Simulation summary

formula, space group, case, theory, remark, result, experiment
CuAuCo, P3m1, at 10 gigapascals, PBEsol, -, density of electronic states g(E) within roughly 0.2 eV on either side of the Fermi level 0.916 states/eV per atom; largest local magnetic moment (spin contribution) 1.636 Bohr magnetons, -
NbMo3N4, Pm-3m, -, r²SCAN, doubtful, density of electronic states g(E) within roughly 0.2 eV on either side of the Fermi level 0.554 states/eV per atom, -
ReMoSe4, P-6m2, -, rev-vdW-DF2, -, density of electronic states g(E) within roughly 0.2 eV on either side of the Fermi level 0.595 states/eV per atom; spin polarization P close to the Fermi level 9.28 %; largest local magnetic moment (spin contribution) 0.281 Bohr magnetons, -
Pt3Zn2La, Cmmm, -, r²SCAN, "doubtful: the k-mesh, or the interpolation on it, may be too coarse", density of electronic states g(E) within roughly 0.2 eV on either side of the Fermi level 0.497 states/eV per atom, -
Mo2BC, I-4m2, "+2% biaxial strain in the (001) plane, other dimensions held", PBEsol, -, density of electronic states g(E) within roughly 0.2 eV on either side of the Fermi level 0.477 states/eV per atom; mean biaxial stress (tension positive) 13.89 GPa, -
L12 Fe3Ge, -, -, PBE, -, density of electronic states g(E) within roughly 0.2 eV on either side of the Fermi level 0.702 states/eV per atom; spin polarization P close to the Fermi level -61.59 %; largest local magnetic moment (spin contribution) 2.154 Bohr magnetons, "ordered moment 2.2 μB (for Fe, by magnetisation measurements)"
TiCoGa5, P4/mmm, at 3 GPa, PBE, -, density of electronic states g(E) within roughly 0.2 eV on either side of the Fermi level 0.404 states/eV per atom, -
TiNb2C3, Immm, -, PBEsol, -, density of electronic states g(E) within roughly 0.2 eV on either side of the Fermi level 0.331 states/eV per atom, -
NbYBe2Si2, P-3m1, +2% biaxial strain parallel to (0001), PBE, -, density of electronic states g(E) within roughly 0.2 eV on either side of the Fermi level 0.224 states/eV per atom; strain-induced change in total energy 10.26 meV atom⁻¹; mean biaxial stress (tension positive) 5.368 GPa, -
SrBaO2, R-3m, lattice fixed to that of BaHgO2, PBE+D3(BJ), -, density of electronic states g(E) within roughly 0.2 eV on either side of the Fermi level 0.879 states/eV per atom; mean carrier speed at the Fermi energy 1.603 10⁵ m/s; elastic stiffness constant C11 78.09 GPa; elastic stiffness constant C12 40.37 GPa; elastic stiffness constant C13 62.33 GPa; elastic stiffness constant C33 135.8 GPa, -
Ir3Pd, Pm-3m, on the lattice of Ni3Pd, r²SCAN, -, density of electronic states g(E) within roughly 0.2 eV on either side of the Fermi level 1.120 states/eV per atom; modulus of rigidity (Hill average) 311.4 GPa; isotropic Young's modulus in the Voigt–Reuss–Hill (VRH) scheme 827.9 GPa; elastic stiffness constant C11 1090 GPa; elastic stiffness constant C12 667.1 GPa; elastic stiffness constant C44 403.5 GPa, -
SnGe5Si2, P3m1, -1% uniaxial strain along [0001], RPBE, -, density of electronic states g(E) within roughly 0.2 eV on either side of the Fermi level 0.064 states/eV per atom, -